Volume, by material and method

K3NbO(AsO4)2 (Pnma)
- calculated, r²SCAN: 16.06 Å³/atom
- calculated, r²SCANh: 15.97 Å³/atom
- experiment: 15.96 Å³/atom (diffraction)

Ba3(PO4)2 (R-3m)
- calculated, r²SCAN: 14.73 Å³/atom
- calculated, PBE: 15.18 Å³/atom
- calculated, HSE06: 14.75 Å³/atom
- calculated, r²SCAN+D3(BJ)-ATM: 14.58 Å³/atom
- calculated, PBEsol: 14.4 Å³/atom
- experiment: 14.64 Å³/atom (diffraction)
- experiment: 14.54 Å³/atom (diffraction)

B2 LiTl
- calculated, PBEsol: 19.97 Å³/atom
- calculated, LDA: 18.88 Å³/atom
- calculated, PBE: 21.29 Å³/atom
- calculated, r²SCAN: 20.46 Å³/atom
- calculated, MACE-MPA-0 (machine-learned potential): 21.05 Å³/atom
- experiment: 20.27 Å³/atom (diffraction)

Rb2Zn(SO4)2·6H2O (P21/c)
- calculated, r²SCAN+U+rVV10: 10.62 Å³/atom
- calculated, r²SCAN: 10.95 Å³/atom
- experiment: 11.05 Å³/atom (293 K, diffraction)